DFT results

orthorhombic BaFeO4 (barium ferrate) (space group Pnma) by r²SCAN => maximum magnetic moment on an individual atom 1.27 μB, J_s 0.00 T, lowest energy among non-FM spin configurations, referenced to FM -7 meV per magnetic atom
orthorhombic BiIrS3 (space group Pnma) by r2SCAN+rVV10 => net magnetization 0.00 μB/atom
Sb2SeS2 (space group P21) by HSE => calculated energy band gap 1.82 eV [experiment: Sb2SeS2 (alloy, Pnma): band gap 1.42 eV (film, optical transmission)]
rhombohedral Na2(N3)F (space group R-3m) by HSE => calculated lowest direct bandgap 5.76 eV
trigonal MnCrTe2 (space group P-3m1) by GGA-PBE => V/N 22.7 A^3/atom
Ac5SbSe4 (space group I4/mmm), element: F by r2SCAN+rVV10 => absolute value of the volume change per inserted fluorine atom 5.1 Å3
monoclinic ZnTa2O6 (zinc tantalate) (space group P21/c) by r²SCAN => heat of formation -2.77 eV per atom
orthorhombic Ag2CuF4 (space group Cmce), double counting: following, kelvin: 600 by PBEsol+DMFT at 600 K, paramagnetic => DMFT-calculated electronic gap of the paramagnet 1.7 eV, largest dynamically screened local magnetic moment along a single axis in the paramagnetic phase (DMFT) 1.0 μB, largest DMFT instantaneous on-site magnetic moment (z component) 0.98 μB
K2VAsO5 (space group Pmc21) by r²SCAN => V/N 16.6 A^3/atom
thortveitite-type Mn2P2O7 (space group C2/m), double counting: following, kelvin: 600 by PBEsol+DMFT at 600 K, paramagnetic => PM-phase electronic gap within DMFT 5.4 eV, largest dynamically screened local magnetic moment along a single axis in the paramagnetic phase (DMFT) 4.9 μB, largest DMFT instantaneous on-site magnetic moment (z component) 4.89 μB
orthorhombic YAlB4 (space group Cmmm), compare: mixture by RPBE => GGA-RPBE atomic volume 10.41 A^3/atom, RPBE enthalpy of formation ΔH_f at 0 K -0.474 eV per atom
tetragonal LiZn2AlS4 (space group I-4) by the Wannier-Mott model (on r2SCAN's masses and permittivity) => calculated binding energy of the exciton associated with the optical gap 0.11 eV
LuY2O4F (space group C2/m) by HSE => calculated lowest direct bandgap 5.24 eV, theoretical density 6.05 g/cm3, energy relative to competing phases 81 meV per atom
CsOH·2H2O (space group P4mm), compare: structure by PBEsol against the same structure => ΔE (PBEsol) with respect to the trial's reported lower-lying structure 14 meV per atom
PbPdO2 (space group Imma) by r2SCAN+rVV10 => bulk elastic modulus 101 GPa
cubic Mg3MnO4 (space group Pm-3m) by r2SCAN+rVV10 => rigidity modulus 112 GPa, Young modulus 275 GPa
LuIrF6 (space group R-3) by r2SCAN+rVV10 => net magnetization 0.00 μB/atom
monoclinic RbSrPS4 (space group P21) by GGA-PBE => heat of formation -1.19 eV per atom
rock-salt strontia (space group Fm-3m) by GGA-PBE => rigidity modulus 55.3 GPa, Young modulus 136 GPa [experiment: shear modulus 58.1 GPa (298 K), Young's modulus 143 GPa (cubic, 293 K, polycrystal average from single-crystal data)]
triclinic Lu2Mn3O6 (space group P-1) by r2SCAN+U => V/N 13.1 A^3/atom
monoclinic BaFe2O4 (barium monoferrite) (space group P21) by r2SCAN linear response, Monte Carlo => T_N (linear response) 983 K [experiment: BaFe2O4 (orthorhombic, Cmc21): Néel temperature 880 K]
BSCCO-2212 (Bi2212) (space group I4/mmm) by r²SCAN => heat of formation -1.83 eV per atom
Ni4CdP3 (space group Imm2) by r²SCAN => bulk elastic modulus 160 GPa
rhombohedral AcBiFe2O6 (space group R3) by r2SCAN+rVV10 => theoretical density 8.61 g/cm3, energy relative to competing phases 2 meV per atom, cohesive energy of the solid 5.53 eV per atom